DFT results

Compound; Space group; System; Theory; Remark; Result; measured
InAlO3; R3c; -; PW91; -; heat of formation -2.27 eV atom⁻¹; -
SbAlP₂; R3m, rhombohedral; -; PBEsol; doubtful; DOS within ~0.2 eV of E_F 0.104 states/eV per atom; -
NaAuH₂O₂; Pm, monoclinic; pressure: 12 GPa; PBEsol; doubtful: the cell's symmetry or starting geometry may have kept it from a lower structure; DOS within ~0.2 eV of E_F 0.089 states/eV per atom; -
In3GaN4; Pm; -; WC; -; computed bandgap 0.00 eV; -
CuPt-ordered In₀.₅Ga₀.₅Sb; R3m, rhombohedral; (0001) plane strained biaxially by -1.2%; PBE; -; "a 4.492 Å; cell parameter along the c axis 22.44 Å; crystallographic density D_x 5.438 g/cc; avg. NN distance r_NN 2.729 Å; minimum first-shell coordination distance d_min of Sb 2.689 Å; longest Sb bond length in the first coordination shell 2.864 Å"; -
ordered HfS₁.₂Se₀.₈; P3m1, trigonal; (0001) plane strained biaxially by +2%; HSE06@PBE; -; computed bandgap 1.29 eV; unstrained HfS1.2Se0.8 (alloy, CdI2-type layered hexagonal, P-3m1): band gap = 1.66 eV (300 K, optical absorption)
Y₂WO₆; Cmce, orthorhombic; -; PBE; doubtful: it includes the strain energy of another functional's geometry; heat of formation -2.91 eV atom⁻¹; Y2WO6 (P2/c): formation enthalpy = -2929 kJ/mol
YNiCu; Imma, orthorhombic; -; LDA; -; computed bandgap 0.00 eV; -
Pb₄SnS₄Se; R3m, rhombohedral; -; SevenNet-l3i5 (machine-learned potential); -; heat of formation -0.52 eV atom⁻¹; -
ordered Mo₀.₅W₀.₅O₃; Amm2, orthorhombic; (001) plane strained biaxially by -0.8%; r²SCAN; doubtful; directional harmonic mean hole mass ⟨1/m_h*⟩⁻¹ 1.536 m_0; -
TiWCu₂; P4mm, tetragonal; -; rSCAN; -; computed bandgap 0.00 eV; -
BiIn₂SbTe₆; -; sheet, uniaxial strain of +1% parallel to the shortest primitive vector; HSEsol; -; computed minimum direct energy gap 0.328 eV; -
ordered PbHf₀.₅Ti₀.₅O₃; P4/mmm, tetragonal; -; HSEsol; doubtful: the step to a band edge, which was taken from another method's bands, may not hold here; computed minimum direct energy gap 3.547 eV; -
CrTiNbN₃; P3̄m1, trigonal; +3.6% uniaxial deformation along [0001]; PBEsol; -; mean transverse strain ε_trans -1.133 %; -
Ga2PAs; Pmn21; -; PBEsol; without LO-TO splitting; highest optical phonon frequency at Γ 365 cm^-1; -
Nb₂SiN; P4/mmm, tetragonal; -; PBE; -; θ_D from elastic constants 515.4 K; -
wurtzite AlN; P63mc; +0.8% biaxial strain in the (11-20) plane; GW (G0W0@PBE); -; computed minimum direct energy gap 5.699 eV; unstrained AlN (hexagonal, P63mc): band gap = 6.28 eV (0 K)
HfPdSi2; Pmc21; -; PET-OMat-S (machine-learned potential); -; bulk modulus 127 GPa; -
WSSe; -; sheet, in-plane strain: +2%, biaxial; PBE; doubtful; electron affinity 3.70 eV; -
orthorhombic CsPbBr₃; -; -1% uniaxial deformation along [100]; MACE-MPA-0+D3(BJ) (machine-learned potential); -; "strain energy E_s 0.138 meV atom⁻¹; σ (uniaxial, tension positive) -0.117 GPa"; -
ordered InSe₀.₅S₀.₅; P6₃mc, hexagonal; -; PET-OMat-S+D3(BJ) (machine-learned potential); -; "elastic modulus C44 8.77 GPa; polycrystalline Poisson's ratio ν (Hill average) 0.304"; -
SnGe5; Imm2; +1.6% biaxial strain in the (100) plane; PBEsol; -; "longest Ge bond length in the first coordination shell 2.671 Å; out-of-plane strain normal to (100) -0.837 %"; -
B2 NiAl; Pm-3m; at 4.5 GPa; BLYP; -; "DOS within ~0.2 eV of E_F 0.416 states/eV per atom; average band velocity magnitude at E_F 7.111 10⁵ m/s"; -
antifluorite Na₂Se; -; under biaxial strain of +2% in the (110) plane, other dimensions fixed; GW (G0W0@PBE); -; computed minimum direct energy gap 3.367 eV; -